First-principles data

crystal	space group	case	theory	remark	result	observed
cubic Ga2Mg6N	Fm-3m	-	WC	-	formation enthalpy -0.29 eV atom⁻¹	-
orthorhombic ZnBaO2	Cmcm	at 8 GPa	r2SCAN	doubtful: differences from other cells or methods may come from unequal k-meshes, smearings or other settings; without LO-TO splitting	highest-frequency Γ mode without LO–TO splitting 709 cm-1	-
monoclinic SbGa3Se4TeS	Cm	-	PBEsol	-	maximum phonon frequency at Γ (simulation cell) 329.0 cm-1	-
r-BN	R3m	-0.75% biaxial strain in the (0001) plane	HSE06+BSE	-	exciton binding energy (lowest direct state) 0.837 eV; photon energy of the first optically allowed exciton resonance 5.250 eV; real part of the complex refractive index at 589 nm with excitonic effects 2.196	unstrained BN (hBN, P63/mmc): exciton binding energy = 149 meV (single crystal, optical absorption and cathodoluminescence); unstrained BN (phase not stated): refractive index = 2.14 (ceramic, at 1e+06 nm, at 300 GHz, partly sample-dependent)
ZnCl2	I-42d	-	DD-r²SCANH	-	calculated bandgap 7.67 eV	-
CuSiAsTe	R3m	-	r2SCAN	-	crystallographic density Dx 5.213 g/cc; average nearest-neighbor distance 2.420 Å; cell parameter a 4.037 Å; c 19.91 Å; avg. NN distance at the Te site (4 neighbors) 2.494 Å	-
cubic ZnIr2Hf	Fm-3m	-	r2SCAN	-	EPC constant λ 0.043; electron mean free path at room temperature 75.51 nm	-
rhombohedral CuGeAsSe	R3m	-	r2SCAN	-	cell parameter a 3.949 Å; c 19.32 Å; crystallographic density Dx 5.538 g/cc; average nearest-neighbor distance 2.366 Å	-
Cs3KPb4O6	R3	-	PBEsol	-	formation enthalpy -1.26 eV atom⁻¹	-
trigonal Cu2Cd2Ca3As4	P-3m1	-	PBEsol	doubtful: the gap is so narrow that the bands may be inverted	hole eff. mass (directional harmonic avg.) 0.067 m₀	-
tetragonal RhZrHf2	P4/mmm	-	r2SCAN	-	cell parameter a 3.279 Å; c 7.353 Å; crystallographic density Dx 11.58 g/cc; average nearest-neighbor distance 2.890 Å; shortest Zr–X distance (X in the first shell) 3.114 Å; longest Zr–neighbour distance in the first coordination sphere 3.676 Å	-
cubic GaAl3Pt4	Im-3m	-	PBEsol	doubtful: the cell and its end members may not have kept one structure	alloy formation enthalpy from the Pm-3m parent compounds PtAl and PtGa 7.192 meV/atom	-
rhombohedral Al4P2AsSb	R3m	-1.5% biaxial strain in the (0001) plane	r²SCAN+D3(BJ)	-	volume 22.3 Å3/atom	-
rhombohedral Cd3Be2S3Te2	R3m	-	r2SCAN	-	calculated bandgap 0.49 eV	-
tetragonal Hg2Cd3Te5	I-4m2	-	r2SCAN	-	lowest q = 0 optical phonon frequency ν_opt (minus sign if imaginary) 17.99 cm-1	-
cubic CaSiO3 perovskite	Pm-3m	-	MACE-MPA-0 (machine-learned potential)	-	volume 9.4 Å3/atom	CaSiO3 (P-1): volume = 12.56 Å³/atom (diffraction)